Calculated properties

We ran GFN1-xTB (tight binding) on As1 B4 P2 Sb1 (Amm2) (under an applied pressure of 5 GPa) and found that its volume is 12.9 Å³ per atom. We ran DFT (PBEsol) on B2 ScAg (Pm3̄m) and found that its volume is 19.4 Å³ per atom. Experimentally, ScAg (Pm-3m) has a volume of 19.86 Å³/atom (diffraction). When Bi4 Hf3 Rh4 Ti1 (P4̄3m) is calculated with AM05 (remark: doubtful), the mean electronic relative permittivity is 20.36 and the long-wavelength refractive index (mean over directions) is 4.512. When Br1 Cl5 Lu1 Rb3 (P1) is calculated with r²SCAN+D4 (remark: doubtful: it includes the strain energy of another functional's geometry), the formation energy is -2.42 eV per atom.